We ran HLE17 on the (110) HfZrRuRh surface (space group #216) (film thickness 9.1 Å) and found that its electronic density of states near the Fermi level (within about 0.2 eV) is 0.656 states/eV per atom.
We ran HISS on the (010) TlFeBr3 surface (space group #62) (film thickness 5.7 Å) and found that its electron affinity χ is 3.65 eV.
When the (10-10) Ti5Si surface (space group #155) (film thickness 7.2 Å) is calculated with r²SCAN, the nearest-neighbor distance averaged over all atoms is 2.651 Å, the film thickness t from the outermost nuclear positions is 6.164 Å and the minimum nearest-neighbour distance is 2.564 Å.
When Co at the Ni position (Co_{Ni}) in Zr2Ni2Ag (space group #127) (site fraction 1/12) is calculated with r²SCAN, the lattice parameter along the a axis is 7.108 Å, the length of lattice vector c is 3.256 Å, the mean distance between the dopant and its 9 nearest neighbours is 2.659 Å and the ΔV/V (per-atom volumes) is -0.125 %.
We ran HSEsol on the (010) GeO2 surface (space group #33) (film thickness 14.3 Å) and found that its theoretical energy band gap is 4.00 eV. When bulk GeO2 (rutile, P42/mnm) is measured, the band gap is 4.6 eV (single crystal, spectroscopic ellipsometry).
We ran HSE06 on the (100) surface of SrRuGe3 (space group I4mm) (6.6 Å film) (remark: doubtful: it includes the strain energy of another functional's geometry) and found that its surface formation energy is 0.94 J/m2.
We ran N12 on RhBiS2 (space group #166) and found that its electronic density of states near the Fermi level (within about 0.4 eV) is 0.241 states/eV per atom.
We ran HSE06 on SrZnGa2Sn (space group Imm2) (remark: doubtful: it includes the strain energy of another functional's geometry) and found that its formation energy is -0.38 eV/atom.
When the (100) La2PdO2 surface (space group #139) (film thickness 7.9 Å) is calculated with r²SCAN, the ionization potential (IP) is 2.78 eV.
We ran GGA-PBEsol on a neutral Al vacancy in Ni3CuAl4 (space group Im-3m) (32-atom cell) and found that its electronic density of states near the Fermi level (within about 0.4 eV) is 0.386 states/eV per atom.
When a neutral Rh-site vacancy (V_{Rh}) in TiRh2Al8 (space group #71) (33-atom cell, chemical potentials of the pure elements) is calculated with LDA (remark: doubtful: it includes the strain energy of another functional's geometry), the formation energy is 3.61 eV.
When PbSnSeTe (space group #25) is calculated with GAM, the theoretical largest E_g near the Fermi energy is 0.325 eV and the theoretical ε(lowest unoccupied) − ε(highest occupied) is 0.325 eV.
We ran MS-PBEl on the (110) CaPdBi surface (space group #216) (film thickness 4.7 Å) and found that its work function Φ is 3.16 eV.
We ran mBEEF on Zn2AlInN2O2 (space group #7) and found that its E_onset (α = 10 μm⁻¹) is 3.205 eV, its reflectivity at 589 nm is 14.81 %, its refractive index n (λ = 589 nm) is 2.229, its k at 589 nm is 0.201, its refractive index n (λ = 193 nm) is 2.091 and its k at 193 nm is 0.827.
When Cd3PbTa4O14 (space group R-3m) is calculated with HSE06, the theoretical energy band gap is 3.49 eV.
We ran r²SCAN on the (11-20) SrCuAs surface (space group #187) (film thickness 4.2 Å) and found that its surface formation energy is 0.90 J/m2.
We ran GGA-PBEsol on the (11-20) TiZnGa surface (space group #194) (film thickness 4.2 Å) and found that its electronic density of states near the Fermi level (within about 0.2 eV) is 1.190 states/eV per atom.
When the (110) SrLa4Ag5 surface (space group #123) (film thickness 5.3 Å) is calculated with HISS, the electronic density of states near the Fermi level (within about 0.2 eV) is 0.923 states/eV per atom.
When Sb at the P position (Sb_{P}) (site 3 of 4) in In2PAs (space group #156) (site fraction 1/12) is calculated with SevenNet-l3i5 (machine-learned potential), the substitution energy is 0.20 eV.
We ran GGA-PBEsol on Mg4Rh2SnGe (space group #187) and found that its formation energy is -0.46 eV/atom.
When Sc5CoGa4 (space group P4/mmm) is calculated with GGA-PBEsol, the minimum optical phonon frequency ω_min at the Γ point (imaginary modes negative) is 64.53 cm⁻¹.
When Ca2AsI (space group #166) is calculated with HSE06, the theoretical energy band gap is 2.28 eV.
We ran r2SCAN+D4 on a neutral Fr vacancy (next to 1 Au and 5 Cl) in Fr4AuCl3 (space group Cmmm) (32-atom cell) and found that its net spin magnetic moment per cell is 1 Bohr magnetons and its maximum site-projected spin moment is 0.270 Bohr magnetons.
When a neutral Ir-site vacancy (V_{Ir}) (site 1 of 3) in Ca2Ir5B4 (space group #69) (44-atom cell, chemical potentials of the pure elements) is calculated with rev-vdW-DF2 (remark: doubtful: it includes the strain energy of another functional's geometry), the formation energy is 3.06 eV.